Calculated properties

TiMo2Si6 (001) surface (space group C222), 13.0 Å slab by r²SCAN -> E_vac − EF 4.3 eV
B2 AlPt (110) surface (space group Pm-3m), 13.0 Å slab by PBEsol -> E_vac − EF 4.8 eV
CrB-type MoB (001) surface, 6.1 Å slab by r²SCAN -> E_vac − EF 4.2 eV
CrB-type CaSi (100) surface, 11.2 Å slab by PBEsol -> E_vac − EF 3.5 eV
PtNi3 (100) surface (space group C2/m), 12.7 Å slab by PBEsol -> E_vac − EF 5.3 eV
NbW2 (10-10) surface (space group P-3m1), 15.6 Å slab by rVV10 -> E_vac − EF 4.5 eV
TiTaSi4 (110) surface (space group F222), 4.1 Å slab by AM05 -> E_vac − EF 3.9 eV
Sb3In2 (10-11) surface (space group P-3m1), 10.7 Å slab by PBE -> E_vac − EF 4.4 eV
Fe3Sn (space group P63/mmc), (0001) surface, 8.5 Å film by PBEsol -> E_vac − EF 4.6 eV
ordered Zr0.5Ti0.5Si (010) surface (space group Pmc21), 10.4 Å slab by LDA -> E_vac − EF 4.0 eV
CuAl4 (001) surface (space group Immm), 21.1 Å slab by RPBE+D3 -> E_vac − EF 3.9 eV
TiVGeSi3 (100) surface (space group C2), 8.3 Å slab by PBE+rVV10L -> E_vac − EF 4.4 eV
ZrTaS4 (space group P2/m), sheet, 1 layer by PBE -> E_vac − EF 5.3 eV
β-Sn (space group I41/amd), (101) surface, 11.3 Å film by LDA -> E_vac − EF 4.3 eV; vs expt.: Sn (I41/amd): work function = 4.42 eV
FeB (001) surface (space group Cmcm), 8.9 Å slab by PBE -> E_vac − EF 4.8 eV; vs expt.: FeB (Pnma): work function = 3.6 eV
rock-salt LaAs (001) surface, 12.2 Å slab by revPBE -> E_vac − EF 3.4 eV
CrMn2O6, point defect Fe_{Cr} in a sheet, sublattice concentration 1/4 by PBEsol -> E_vac − EF 7.3 eV
ErRuNiSi2 (100) surface (space group I-4m2), 4.0 Å slab by PBE -> E_vac − EF 4.2 eV
ordered PdGe0.5Si0.5 (100) surface (space group Pmn21), 6.9 Å slab by PBEsol -> E_vac − EF 4.6 eV
Ba2P (space group R-3m), (10-11) surface, 11.7 Å film by PBEsol -> E_vac − EF 2.0 eV
face-centered cubic Pd (001) surface, 7.8 Å slab by PBEsol -> E_vac − EF 5.2 eV; vs expt.: Pd (fcc, Fm-3m): work function = 5.12 eV
MgSc2Al, (110)-cut slab, ca. 7 Å thick, outermost magnesium exchanged for zinc by PBE -> E_vac − EF 4.0 eV
Fe3Ni2, (110)-cut slab, parent-cubic {321} orientation, thickness of about 8 Å, with replacement of the outermost iron by manganese by PBEsol -> E_vac − EF 4.3 eV
Pd5PtGe3 (010) surface (space group Amm2), 5.8 Å slab by vdW-DF-cx -> E_vac − EF 4.6 eV